Calculated properties

PET-MAD-S 1.6 (machine-learned potential) run on InAlAsSb (Pmm2) finished: lowest Γ-point phonon frequency excluding acoustic modes (imaginary reported as negative) = 59.46 cm^-1
LDA run on hafnium germanate (I-4m2), cell parameters taken from HfSiO4 finished: lowest Γ-point phonon frequency excluding acoustic modes (imaginary reported as negative) = 144.8 cm^-1, ⟨ε_∞⟩ = 4.055, long-wavelength index of refraction (isotropic average) = 2.014, extraordinary minus ordinary refractive index = 0.010
MACE-MPA-0 (machine-learned potential) run on Mg4SnO5 (R-3m) finished: lowest Γ-point phonon frequency excluding acoustic modes (imaginary reported as negative) = -72.54 cm^-1
LDA run on fluorite-type cobalt disilicide (Fm-3m), (001) biaxial strain, ε_∥ = +2%, ε_⊥ = 0 finished: lowest Γ-point phonon frequency excluding acoustic modes (imaginary reported as negative) = 311.7 cm^-1
MACE-MPA-0 (machine-learned potential) run on AgMnAsS3 (Cc) (remark: not the ground state) finished: lowest Γ-point phonon frequency excluding acoustic modes (imaginary reported as negative) = 39.32 cm^-1
GGA-PBEsol run on PbBiO2Cl (Cmcm), -3% biaxial strain in the (100) plane finished: lowest Γ-point phonon frequency excluding acoustic modes (imaginary reported as negative) = 71.26 cm^-1, ⟨ε_∞⟩ = 6.221, long-wavelength index of refraction (isotropic average) = 2.494
MACE-MPA-0 (machine-learned potential) run on Li2NbBiSe6 (R-3) finished: lowest Γ-point phonon frequency excluding acoustic modes (imaginary reported as negative) = -73.25 cm^-1
PET-OMAD-S (machine-learned potential) run on PtPdGe2 (Pmc2_1) finished: lowest Γ-point phonon frequency excluding acoustic modes (imaginary reported as negative) = 62.87 cm^-1
GGA-PBEsol run on Hg3S2Se (P-3m1) finished: lowest Γ-point phonon frequency excluding acoustic modes (imaginary reported as negative) = -102.4 cm^-1
GGA-PBE run on Si2CGe (P-4m2) finished: lowest Γ-point phonon frequency excluding acoustic modes (imaginary reported as negative) = 144.8 cm^-1
GGA-PBEsol run on Sn2PbSeTe2 (P3m1) finished: lowest Γ-point phonon frequency excluding acoustic modes (imaginary reported as negative) = 34.30 cm^-1
GGA-PBE run on 2H-silver indium oxide (P6_3/mmc), -2% isotropic strain within the (0001) plane finished: lowest Γ-point phonon frequency excluding acoustic modes (imaginary reported as negative) = 27.25 cm^-1
MACE-MPA-0 (machine-learned potential) run on MgHgSe2 (P3m1) finished: lowest Γ-point phonon frequency excluding acoustic modes (imaginary reported as negative) = 40.74 cm^-1
PET-OMAD-S (machine-learned potential) run on SnSiC2 (R3m), +1.6% biaxial strain in the (0001) plane finished: lowest Γ-point phonon frequency excluding acoustic modes (imaginary reported as negative) = 167.2 cm^-1
SevenNet-l3i5 (machine-learned potential) run on Al3As3N8 (Pm) finished: lowest Γ-point phonon frequency excluding acoustic modes (imaginary reported as negative) = 110.4 cm^-1
GGA-PBEsol run on rock-salt titanium nitride, -0.75% isotropic strain within the (001) plane finished: lowest Γ-point phonon frequency excluding acoustic modes (imaginary reported as negative) = 526.4 cm^-1
PET-OMat-S (machine-learned potential) run on Co3PtSi8 (Pmmm) finished: lowest Γ-point phonon frequency excluding acoustic modes (imaginary reported as negative) = 85.23 cm^-1
PET-OMAD-S (machine-learned potential) run on wurtzite indium antimonide, +1% isotropic strain within the (0001) plane finished: lowest Γ-point phonon frequency excluding acoustic modes (imaginary reported as negative) = 34.02 cm^-1
GGA-PBEsol run on MgO (Fm-3m), +4.5% biaxial strain in the (111) plane, other dimensions held finished: lowest Γ-point phonon frequency excluding acoustic modes (imaginary reported as negative) = 308.9 cm^-1, ⟨ε_∞⟩ = 3.300, long-wavelength index of refraction (isotropic average) = 1.817, extraordinary minus ordinary refractive index = -0.017 [lab value: unstrained MgO (Fm-3m): electronic permittivity 2.95 (square of refractive index), refractive index 1.735 (at 589 nm)]
SevenNet-l3i5 (machine-learned potential) run on Co2Ag2AlBi (P3m1) finished: lowest Γ-point phonon frequency excluding acoustic modes (imaginary reported as negative) = 48.61 cm^-1
Tersoff (force field) run on zinc-blende SiGe, (001) biaxial strain, ε_∥ = +1.5%, ε_⊥ = 0 finished: lowest Γ-point phonon frequency excluding acoustic modes (imaginary reported as negative) = 426.9 cm^-1
PET-OMat-S (machine-learned potential) run on C15 ZrMo2 (Fd-3m), (001) biaxial strain, ε_∥ = +1.6%, ε_⊥ = 0 finished: lowest Γ-point phonon frequency excluding acoustic modes (imaginary reported as negative) = 155.3 cm^-1
MACE-MPA-0 (machine-learned potential) run on wurtzite boron arsenide finished: lowest Γ-point phonon frequency excluding acoustic modes (imaginary reported as negative) = 135.7 cm^-1
PET-OMat-S (machine-learned potential) run on TaRuIrCo (Pmmm) finished: lowest Γ-point phonon frequency excluding acoustic modes (imaginary reported as negative) = 115.9 cm^-1
PET-OMat-S (machine-learned potential) run on cubic zirconia finished: lowest Γ-point phonon frequency excluding acoustic modes (imaginary reported as negative) = 224.5 cm^-1
r²SCAN run on Mg2SSe (P4/mmm), +0.75% axial strain in the [110] direction finished: lowest Γ-point phonon frequency excluding acoustic modes (imaginary reported as negative) = 101.3 cm^-1
PET-MAD-S 1.6+D3(BJ) (machine-learned potential) run on ScInN2 (R-3m), uniaxial strain ∥ [1-100]: +2.4%, transverse dimensions constant finished: lowest Γ-point phonon frequency excluding acoustic modes (imaginary reported as negative) = 147.5 cm^-1
LDA run on Sn3Sb4 (P6_3/m) finished: lowest Γ-point phonon frequency excluding acoustic modes (imaginary reported as negative) = -42.05 cm^-1
SevenNet-0 (machine-learned potential) run on MgTi2O4 (I4/mmm) finished: lowest Γ-point phonon frequency excluding acoustic modes (imaginary reported as negative) = -234.2 cm^-1
PBE+D3(BJ) run on Al3PAs2 (P3m1) finished: lowest Γ-point phonon frequency excluding acoustic modes (imaginary reported as negative) = 65.54 cm^-1
GGA-PBEsol run on TiZrC2 (P4/mmm) finished: lowest Γ-point phonon frequency excluding acoustic modes (imaginary reported as negative) = 248.2 cm^-1
r²SCAN run on GaAlNP (P3m1) finished: lowest Γ-point phonon frequency excluding acoustic modes (imaginary reported as negative) = 118.1 cm^-1